At the DFT-PBEsol level, NbIrCo2 (P4/mmm) shows a volume per atom of 13 Å³ per atom.
According to DFT (LDA), RhAl3 (Pm-3m) has a volume per atom of 14 Å³ per atom.
Measurements on unstrained ScGa3 (Pm-3m) find an electron–phonon coupling constant of 0.45 (by McMillan's formula, inverted McMillan formula from Tc and the Debye temperature). At the DFT-PBEsol level, L12 ScGa3 (-1.5% equibiaxial strain in (111)) (remark: doubtful) shows a λ_e-ph of 0.498.
At the DFT-PBEsol level, CdPbSe2 (P-4m2) (remark: doubtful) shows an average ε_∞ of 8.110 and an isotropically averaged refractive index n(λ → ∞) of 2.848.